Computed values

| crystal | symmetry | system | functional | result | observed |
|---|---|---|---|---|---|
| YbAsO4 | I41/amd | +1.5% uniaxial strain along [001] | hybrid DFT (HSE06) | lattice constant a 6.919 Å; lattice constant c 6.315 Å; density 6.855 g/cm³; mean distance to the nearest neighbour 1.782 Å; shortest distance from Yb to its first shell of neighbours 2.239 Å; longest distance from Yb to its first shell of neighbours 2.401 Å | unstrained YbAsO4 (zircon, I41/amd): a = 6.972, c = 6.244 Å |
| Be3Hg3SeTe5 | P3m1 | -1% uniaxial deformation along [0001] | DFT (r2SCAN) | lattice constant a 4.253 Å; lattice constant c 21.22 Å; density 6.721 g/cm³; mean distance to the nearest neighbour 2.513 Å; shortest distance from Se to its first shell of neighbours 2.208 Å; longest distance from Se to its first shell of neighbours 2.208 Å | - |
| C2HgN2Se2 | C2/m | under 0.5 GPa | HSE06+D3 | lattice constant a 11.19 Å; lattice constant b 4.109 Å; lattice constant c 6.714 Å; density 4.438 g/cm³; mean distance to the nearest neighbour 1.539 Å; shortest distance from C to its first shell of neighbours 1.163 Å | - |
| β-copper gallium oxide | - | -2.4% biaxial strain parallel to (010) | hybrid DFT (HSE06) | lattice constant a 5.294 Å; lattice constant b 6.760 Å; lattice constant c 5.241 Å; density 5.853 g/cm³; mean distance to the nearest neighbour 1.888 Å; shortest distance from Cu to its first shell of neighbours 2.035 Å | CuGaO2 (Pna21): a = 5.46, b = 6.61, c = 5.274 Å (293 K, synchrotron powder X-ray diffraction, on the paper's own axes); unstrained CuGaO2 (R-3m): density 6.034 g/cm³ (X-ray) |
| In2GaAlAs4 | I-42m | - | DFT (r2SCAN) | lattice constant a 5.875 Å; lattice constant c 11.83 Å; density 5.094 g/cm³; mean distance to the nearest neighbour 2.515 Å | - |
| orthorhombic zinc silicon nitride | Pna21 | - | hybrid DFT (HSE06) | lattice constant a 5.240 Å; lattice constant b 6.269 Å; lattice constant c 5.022 Å; density 4.891 g/cm³; mean distance to the nearest neighbour 1.812 Å | a = 5.246, b = 6.28, c = 5.022 Å (powder XRD, on the paper's own axes) |
| TiCo2Sn | P4/mmm | -0.5% biaxial strain in the (001) plane | DFT (r2SCAN) | lattice constant a 3.082 Å; lattice constant c 5.965 Å; density 8.336 g/cm³; mean distance to the nearest neighbour 2.609 Å; shortest distance from Ti to its first shell of neighbours 2.576 Å; longest distance from Ti to its first shell of neighbours 2.576 Å | unstrained TiCo2Sn (AlCu2Mn type, Fm-3m): density 8.49 g/cm³ (X-ray density) |
| Mg2ZnO3 | I4/mmm | - | DFT (PBEsol) | lattice constant a 2.996 Å; lattice constant c 12.68 Å; density 4.728 g/cm³; mean distance to the nearest neighbour 2.105 Å; shortest distance from Mg to its first shell of neighbours 2.098 Å; longest distance from Mg to its first shell of neighbours 2.119 Å | - |
| PbCO3 | Pmmn | at 8 GPa | r2SCAN+rVV10 | lattice constant a 4.810 Å; lattice constant b 5.158 Å; lattice constant c 4.436 Å; density 8.064 g/cm³; mean distance to the nearest neighbour 1.550 Å; shortest distance from C to its first shell of neighbours 1.283 Å | PbCO3 (cerussite, Pnma) at ambient pressure: density 6.6 g/cm³ (specific gravity) |
| FeCo2B | Pnma | +1.2% biaxial strain in the (010) plane | DFT (r2SCAN) | lattice constant a 5.328 Å; lattice constant b 6.446 Å; lattice constant c 4.494 Å; density 7.941 g/cm³; mean distance to the nearest neighbour 2.066 Å; shortest distance from Fe to its first shell of neighbours 2.156 Å | - |
| TiMoGe | Pnma | under 2.5 GPa | DFT (r2SCAN) | lattice constant a 6.760 Å; lattice constant b 3.379 Å; lattice constant c 8.195 Å; density 7.680 g/cm³; mean distance to the nearest neighbour 2.556 Å; shortest distance from Ti to its first shell of neighbours 2.631 Å | - |
| orthorhombic calcium zirconium oxide | Pnma | +1.6% biaxial strain parallel to (010) | hybrid DFT (HSE06) | lattice constant a 5.855 Å; lattice constant b 7.941 Å; lattice constant c 5.671 Å; density 4.517 g/cm³; mean distance to the nearest neighbour 2.152 Å; shortest distance from Zr to its first shell of neighbours 2.087 Å | CaZrO3 (perovskite, Pnma): a = 4.02 Å (on the paper's own axes); unstrained CaZrO3 (perovskite type, Pnma): density 4.621 g/cm³ (X-ray cell volume) |
| ZrSc3N4 | Pm-3m | - | DFT (r2SCAN) | lattice constant a 4.525 Å; density 5.056 g/cm³; mean distance to the nearest neighbour 2.263 Å | - |
| β-germanium(IV) sulfide | - | - | r2SCAN+rVV10 | lattice constant a 6.725 Å; lattice constant b 16.11 Å; lattice constant c 11.44 Å; density 2.930 g/cm³; mean distance to the nearest neighbour 2.220 Å; β of the conventional cell 90.78 ° | a = 6.695, b = 16.037, c = 11.423 Å (monoclinic layered, single crystal, 300 K, single-crystal X-ray diffraction, on the paper's own axes), density 2.935 g/cm³ (α (high-temperature form)) |
| Ta4Ni | Fmmm | - | DFT (r2SCAN) | lattice constant a 3.484 Å; lattice constant b 4.410 Å; lattice constant c 21.59 Å; density 15.67 g/cm³; mean distance to the nearest neighbour 2.668 Å | - |
| C2H8N2 | P21/c | under 2 GPa | HSE06+D3 | lattice constant a 4.776 Å; lattice constant b 4.889 Å; lattice constant c 6.842 Å; density 1.324 g/cm³; mean distance to the nearest neighbour 1.055 Å | - |
| Fe2TeSeS2 | Pm | +3% biaxial strain parallel to (100) | DFT (r2SCAN) | lattice constant a 4.752 Å; lattice constant b 3.671 Å; lattice constant c 5.910 Å; density 6.183 g/cm³; mean distance to the nearest neighbour 2.348 Å; shortest distance from Se to its first shell of neighbours 2.405 Å | - |
| CuAlF4 | P-43m | under 2 GPa | DFT (r2SCAN) | lattice constant a 4.290 Å; density 3.502 g/cm³; mean distance to the nearest neighbour 1.738 Å; shortest distance from Al to its first shell of neighbours 1.678 Å; longest distance from Al to its first shell of neighbours 1.678 Å; change in volume -2.858 % | - |
| C7H4NiO2S7 | C2/c | - | r2SCAN+D3(BJ) | lattice constant a 11.82 Å; lattice constant b 15.83 Å; lattice constant c 8.240 Å; density 2.140 g/cm³; mean distance to the nearest neighbour 1.444 Å; β of the conventional cell 125.7 ° | - |
| LaBiO4 | C2/c | -1% uniaxial deformation along [010] | hybrid DFT (HSE06) | lattice constant a 7.431 Å; lattice constant b 11.47 Å; lattice constant c 5.321 Å; density 7.784 g/cm³; mean distance to the nearest neighbour 2.103 Å; shortest distance from Bi to its first shell of neighbours 2.017 Å | - |
| silver(I) arsenate (Ag3AsO4) | P-43n | under 4 GPa | DFT (r2SCAN) | lattice constant a 6.061 Å; density 6.899 g/cm³; mean distance to the nearest neighbour 1.940 Å; shortest distance from O to its first shell of neighbours 1.705 Å; longest distance from O to its first shell of neighbours 1.705 Å; change in volume -4.016 % | Ag3AsO4 (H2_1, P-43n) at ambient pressure: a = 6.132 Å (90 K, diffraction); Ag3AsO4 (P-43n) at ambient pressure: density 6.66 g/cm³ (298 K) |
| Sc4InAl2N7 | R-3m | - | DFT (r2SCAN) | lattice constant a 3.124 Å; lattice constant c 53.34 Å; density 4.936 g/cm³; mean distance to the nearest neighbour 2.191 Å; shortest distance from Al to its first shell of neighbours 2.121 Å; longest distance from Al to its first shell of neighbours 2.141 Å | - |
| Zn2TiO4 | P4322 | - | hybrid DFT (HSE06) | lattice constant a 6.014 Å; lattice constant c 8.418 Å; density 5.294 g/cm³; mean distance to the nearest neighbour 1.951 Å; shortest distance from Zn to its first shell of neighbours 1.983 Å; longest distance from Zn to its first shell of neighbours 2.161 Å | a = 5.993, c = 8.427 Å (powder); Zn2TiO4 (spinel, Fd-3m): density 5.32 g/cm³ (X-ray density) |
| Be2SnPbSb4 | I-4 | - | DFT (r2SCAN) | lattice constant a 6.120 Å; lattice constant c 12.31 Å; density 5.984 g/cm³; mean distance to the nearest neighbour 2.568 Å | - |
| YNi2B2 | Fddd | +1% uniaxial deformation along [001] | DFT (r2SCAN) | lattice constant a 5.776 Å; lattice constant b 9.042 Å; lattice constant c 9.385 Å; density 6.177 g/cm³; mean distance to the nearest neighbour 2.115 Å; shortest distance from Y to its first shell of neighbours 2.826 Å | - |
| CsSrBi | P4/nmm | under 1 GPa | hybrid DFT (HSE06) | lattice constant a 5.678 Å; lattice constant c 8.879 Å; density 4.983 g/cm³; mean distance to the nearest neighbour 3.511 Å; shortest distance from Bi to its first shell of neighbours 3.361 Å; longest distance from Bi to its first shell of neighbours 3.361 Å | - |
| CrF6 | R-3 | at 6 GPa | r2SCAN+rVV10 | lattice constant a 4.455 Å; lattice constant c 12.30 Å; density 3.913 g/cm³; mean distance to the nearest neighbour 1.732 Å; shortest distance from Cr to its first shell of neighbours 1.732 Å; longest distance from Cr to its first shell of neighbours 1.732 Å | - |
| Pd5PbAs | P4/mmm | -2.4% biaxial strain parallel to (001) | DFT (r2SCAN) | lattice constant a 3.945 Å; lattice constant c 7.423 Å; density 11.70 g/cm³; mean distance to the nearest neighbour 2.577 Å; shortest distance from As to its first shell of neighbours 2.491 Å; longest distance from As to its first shell of neighbours 2.491 Å | - |
| indium(I) selenide (In2Se) | C2/m | +1.2% biaxial strain parallel to (100) | DFT (PBEsol) | lattice constant a 11.84 Å; lattice constant b 4.400 Å; lattice constant c 8.056 Å; density 6.452 g/cm³; mean distance to the nearest neighbour 2.813 Å; shortest distance from Se to its first shell of neighbours 2.771 Å | unstrained In2Se (phase not stated): density 6.17 g/cm³ |
| RhSbS | Pmn21 | +0.75% uniaxial deformation along [100] | DFT (r2SCAN) | lattice constant a 3.845 Å; lattice constant b 4.963 Å; lattice constant c 6.071 Å; density 7.360 g/cm³; mean distance to the nearest neighbour 2.459 Å; shortest distance from Sb to its first shell of neighbours 2.520 Å | unstrained RhSbS (pyrite-type derivative): density 7.79 g/cm³ (298 K, ordered, X-ray density) |
| ErZrCo2 | P4/mmm | - | DFT (PBEsol) | lattice constant a 3.179 Å; lattice constant c 6.503 Å; density 9.510 g/cm³; mean distance to the nearest neighbour 2.725 Å | - |
| Ta3V3N10 | Amm2 | - | DFT (r2SCAN) | lattice constant a 9.964 Å; lattice constant b 3.835 Å; lattice constant c 9.865 Å; density 7.362 g/cm³; mean distance to the nearest neighbour 1.906 Å; shortest distance from Ta to its first shell of neighbours 1.989 Å | - |